Simulation summary

Calculations on the hafnium zirconium molybdenum silicide HfZrMo2Si2 (Pmn21) with r²SCAN yield a DOS within ~0.4 eV of E_F of 0.424 states/eV per atom, an isotropic shear modulus μ (Hill approximation) of 109.5 GPa, a modulus of elasticity (Hill average) of 276.1 GPa, a ν (Hill average) of 0.260, a longitudinal wave velocity of the polycrystalline aggregate of 6.268 km s⁻¹ and a transverse sound velocity v_t of the polycrystalline aggregate of 3.567 km s⁻¹.

With rVV10, we obtain for SnGeSeTe (R3m) (+2% strain applied along the [0001] axis) an E(ε) − E(0) of 0.973 meV atom⁻¹ and a uniaxial stress (+ tensile, − compressive) of 0.526 GPa.

With SevenNet-0 (machine-learned potential), we obtain for niobium carbide (P-6m2) (-0.8% strain applied along the [0001] axis) a mean atomic volume of 11.9 Å³ per atom. In the lab, unstrained NbC (Fm-3m) shows a volume of 11.16 Å³/atom (diffraction).

Calculations on Mn4CuC2As (P-6m2) with PBEsol yield a transverse sound velocity v_t of the polycrystalline aggregate of 3.312 km s⁻¹ and a θ_D from elastic constants of 501.2 K.

With PET-OMAD-S+D3(BJ) (machine-learned potential), we obtain for C6H4N2Se (P21/c) (at 1.5 gigapascals) (remark: without LO-TO splitting) a highest-frequency Γ mode without LO–TO splitting of 3115 cm-1.

With PBEsol, we obtain for the Pt-Mn compound Pt3Mn4 (R3) (remark: not the ground state; doubtful: the cells may be in different spin or electronic states, so their differences needn't come from the stated change) a magnetic moment per atom of 2.09 μB per atom.

With BEEF-vdW, we obtain for the manganese platinum sulfide MnPtS4 (C2/m) a hole effective mass (harmonic mean over directions) of 0.956 m0, an isotropic shear modulus μ (Hill approximation) of 15.59 GPa, a modulus of elasticity (Hill average) of 39.14 GPa, a largest on-site spin moment of 3.030 μB and a ν (Hill average) of 0.255.

With rVV10, we obtain for C6Cl6 (P21/c) a mean atomic volume of 18.4 Å³ per atom.

With PBEsol+DMFT, we obtain for Co3Ni4 (I4/mmm) (+2.4% uniaxial strain along [001]) a max. long-lived d moment (PM state) of 1.046 μB, a maximum short-time (τ = 0) d-shell moment of 1.663 μB and a quasiparticle mass enhancement of 2.353.

Calculations on C7Br9N (Fdd2) with MS1 (remark: doubtful) yield a hole effective mass (harmonic mean over directions) of 6.211 m0.

Calculations on SnGe3O8 (C2/m) (-1% uniaxial strain along [100]) with rigid-ion Morse (force field) yield an E(ε) − E(0) of 0.902 meV atom⁻¹ and a uniaxial stress (+ tensile, − compressive) of -2.883 GPa.

Calculations on tausonite (strontium titanate) (ε_biax = -2.4% in the (111) plane) with rigid-ion Morse (force field) yield an E(ε) − E(0) of 17.49 meV atom⁻¹ and a mean biaxial stress (tension positive) of -10.09 GPa.

With PBEsol, we obtain for the niobium cobalt boride NbCo3B2 (P6/mmm) a DOS within ~0.2 eV of E_F of 0.524 states/eV per atom, an isotropic shear modulus μ (Hill approximation) of 175.5 GPa, a modulus of elasticity (Hill average) of 439.4 GPa, an elastic stiffness coefficient c11 of 514.6 GPa, an elastic stiffness coefficient c12 of 136.5 GPa and an elastic stiffness coefficient c13 of 224.0 GPa.

With PBEsol+DMFT, we obtain for the Fe-Pb compound Fe3Pb (P63/mmc) (constrained to the Fe3Sn lattice) a max. long-lived d moment (PM state) of 1.901 μB and a maximum short-time (τ = 0) d-shell moment of 2.380 μB.

With BLYP, we obtain for the Mg-Au-Ga compound Mg2Au2Ga (Immm) (ε_biax = +1% in the (010) plane) (remark: doubtful: it relaxed to a cell whose proportions differ from the given one's by over 8%) a DOS within ~0.2 eV of E_F of 0.312 states/eV per atom, an E(ε) − E(0) of 0.072 meV atom⁻¹ and a mean biaxial stress (tension positive) of 0.254 GPa.

Calculations on the La-Cd-Sn compound La3Cd2Sn4 (C2/m) with PET-OMAD-S (machine-learned potential) yield an isotropic shear modulus μ (Hill approximation) of 22.37 GPa, a modulus of elasticity (Hill average) of 58.84 GPa, a ν (Hill average) of 0.315, a longitudinal wave velocity of the polycrystalline aggregate of 3.371 km s⁻¹, a transverse sound velocity v_t of the polycrystalline aggregate of 1.752 km s⁻¹ and a θ_D from elastic constants of 191.6 K.

With PBEsol, we obtain for the scandium osmium germanide ScOs2Ge2 (I4/mmm) a calculated density of 11.29 g/cc, a ⟨d_NN⟩ of 2.557 Å, a unit cell dimension a of 4.151 Å, a unit cell dimension c of 9.748 Å and a mean Sc-site bond distance (CN = 16) of 3.185 Å.

Calculations on the Fe-Co-Ni compound FeCo3Ni3 (P63/m) (ε_biax = -3.6% in the (0001) plane) with PBEsol+DMFT yield a calculated bandgap energy of 0.00 eV.

With PBEsol, we obtain for the W-Ir compound WIr (Cmmm) (strained +1.5% in shear between [001] and [100]) a DOS within ~0.2 eV of E_F of 0.717 states/eV per atom, a Fermi velocity averaged over the Fermi surface of 4.388 10⁵ m/s, an E(ε) − E(0) of 1.870 meV atom⁻¹ and a shearing stress (τ) of 2.672 GPa.

With PBEsol+DMFT, we obtain for the lead nickel bismuth fluoride PbNiBiF (P4/nmm) (-0.75% strain applied along the [001] axis) a max. long-lived d moment (PM state) of 0.134 μB, a maximum short-time (τ = 0) d-shell moment of 0.977 μB and a quasiparticle mass enhancement of 1.416.

Calculations on the silver sulfide Ag2S3 (R-3m) with LDA yield a mean atomic volume of 16.9 Å³ per atom.

With LDA, we obtain for the Fe-Ni-Pt compound Fe2NiPt (P4/mmm) a mean atomic volume of 11.7 Å³ per atom.

With r²SCAN, we obtain for Ru5Mo3 (P4/mmm) (on the lattice of W5Mo3) a ⟨d_NN⟩ of 2.617 Å and a mean Ru-site bond distance (CN = 8) of 2.787 Å.

Calculations on Fe2AlB2 MAB phase with PBEsol yield a formation energy of -0.46 eV per atom.